formula, symmetry, case, experiment, functional, remark, result
Mg2O6SiTi, "R3, No. 146", -, -, DFT (r2SCAN), doubtful: it includes the strain energy of another functional's geometry, formation enthalpy -3.12 eV atom⁻¹
Re3SSe4Te, Cm, -, -, PBE+D3(BJ), -, mean Re-site bond distance (CN = 6) 2.540 Å
AsBa2BiZn, "Ima2, No. 46", +2.4% uniaxial strain along [100], -, HSE06@PBE, -, calculated bandgap energy 0.79 eV
Cl3HgLi, "Pm-3m, No. 221", -, -, DFT-PBE, -, DOS near E_F (about ±0.2 eV) 0.076 states/eV per atom
C3Si2, "R3m, No. 160", -, -, rev-vdW-DF2, -, DOS near E_F (about ±0.2 eV) 0.130 states/eV per atom
W2S3Se, -, "sheet, -1.5% uniaxial strain along a shortest lattice vector", -, DFT (LDA), -, a-axis length 3.105 Å; b-axis lattice constant 5.469 Å; average nearest-neighbour interatomic distance 2.396 Å; distance between the outermost atomic planes 3.284 Å; shortest bond length from S to its first coordination sphere 2.374 Å; maximum first-shell bond length around sulfur 2.389 Å
wurtzite GaN, P63mc, +2.4% biaxial strain in the (0001) plane, "unstrained GaN (P63mc): highest zone-centre phonon 692 cm⁻¹ (300 K, inelastic x-ray scattering)", GFN1-xTB (tight binding), without LO-TO splitting, maximum zone-center phonon frequency (no LO-TO splitting) 453 cm^-1
Pt7Rh, "P4/mmm, No. 123", -, -, MACE-MPA-0 (machine-learned potential), -, formation enthalpy 0.03 eV atom⁻¹
Heusler Co2FeSn, "Fm-3m, No. 225", -, -, WC, "doubtful: the average over energy may be far from the value at the Fermi level itself, and can even change the other way", DOS near E_F (about ±0.2 eV) 1.389 states/eV per atom; mean carrier speed at the Fermi energy 1.858 10⁵ m/s; spin polarization ratio near the Fermi energy -72.98 %
ordered Hf0.5Zr0.5N, "C2/m, No. 12", -, -, PET-OMat-S (machine-learned potential), -, G_VRH 140.2 GPa; E_Hill 351.2 GPa; ν_VRH 0.252; longitudinal acoustic velocity (polycrystalline average) 6.395 km/s; v_t (polycrystal) 3.680 km/s; θ_D from elastic constants 532.4 K
hafnium(IV) silicate, "I41md, No. 109", -, -, DFT-PBEsol, -, hole eff. mass (directional harmonic avg.) 1.709 m₀
Li2NbO6Ta, "R3, No. 146", -, -, HSE06@PBE, -, calculated direct band gap 6.030 eV